DFT results

We ran GW (G₀W₀@PBE) on CsRbI2 (space group P-3m1) and found that its computed band gap is 6.08 eV.
When ordered Sn0.5Ge0.5TiO4 (space group Pmmm, No. 47) (uniaxial strain ∥ [001]: +1.6%) is calculated with DFT-PBEsol, the lattice constant a is 2.968 Å, the lattice constant b is 6.538 Å, the lattice constant c is 6.640 Å, the density is 5.349 g/cm³, the mean distance to the nearest neighbour is 1.947 Å and the shortest distance from Ge to its first shell of neighbours is 1.916 Å.
In experiments on VMn2Al (Fm-3m), the saturation moment per atom is 0.475 μB (4.2 K, magnetisation). We ran WC on Heusler VMn2Al (space group Fm-3m) (remark: doubtful) and found that its magnetic moment is 0.49 μB per atom.
Experimentally, TiAl (P4/mmm) has a formation enthalpy of -0.3773 eV/atom (298 K). When titanium aluminide (TiAl) (space group P3m1, No. 156) is calculated with PET-OMAD-S (machine-learned potential), the formation energy is -0.11 eV per atom.
When ordered Ta0.5Nb0.5C (space group Pmm2, No. 25) (with the lattice vectors of TaNbN2) is calculated with optB88-vdW, the density of states within about 0.2 eV of the Fermi level is 0.744 states/eV per atom.
We ran PET-MAD-S 1.6 (machine-learned potential) on ordered Ta0.5Nb0.5As0.25P0.75 (space group C2, No. 5) (uniaxial strain ∥ [010]: -1%) and found that its volume is 16.2 Å³ per atom.
We ran DFT-PBEsol on ordered Ta0.5Nb0.5P (space group Pmm2, No. 25) (uniaxial strain ∥ [010]: -0.8%) (remark: doubtful) and found that its mean Fermi velocity is 3.361 10⁵ m/s.
Experiment gives unstrained Si (diamond cubic, Fd-3m) a highest zone-centre phonon of 520 cm⁻¹ (single crystal, micro-Raman). We ran RPBE on silicon-II (uniaxial strain ∥ [110]: +2.4%) (remark: without LO-TO splitting) and found that its highest zone-center phonon is 306 cm⁻¹.
We ran DFT-PBE on ordered GaP0.25As0.25Sb0.5 (space group Pm, No. 6) and found that its lattice constant a is 5.897 Å, its lattice constant b is 4.189 Å, its lattice constant c is 8.405 Å, its density is 5.025 g/cm³, its mean distance to the nearest neighbour is 2.490 Å and its β of the conventional cell is 90.04 °.
We ran DFT-PBEsol on ScAlN2 (space group R-3m) (+1% uniaxial strain along [11-20]) and found that its hole mass (harmonic mean over directions) is 0.484 m_e, its energy relative to the unstrained cell is 1.206 meV/atom and its uniaxial stress, positive in tension is 3.917 GPa.
Experimentally, unstrained Ta2O5 (Amm2) has a band gap of 4.0 eV (powder, diffuse reflectance). When tantalum pentoxide (Ta2O5) (space group Cmmm, No. 65) (uniaxial strain ∥ [010]: +1%) is calculated with DFT (LDA), the computed smallest direct gap is 2.743 eV.
In the lab, unstrained NbSb2 (C2/m) shows a volume of 22.25 Å³/atom (130 K, diffraction). We ran DFT-r2SCAN on niobium diantimonide (NbSb2) (space group C2/m, No. 12) (-0.8% equibiaxial strain in (010)) and found that its volume is 22.7 Å³ per atom.